According to HSE06+D3(BJ), SnO (space group Pmn21) (+4.5% shear strain between [100] and [001]) has a calculated E$_{gap}$ of 2.07 eV. When unstrained SnO (P4/nmm) is measured, the band gap is 0.7 eV.
According to r2SCAN+D3(BJ), trigonal Al$_{2}$SSe$_{2}$ (space group P-3m1) has a calculated E$_{gap}$ of 0.93 eV.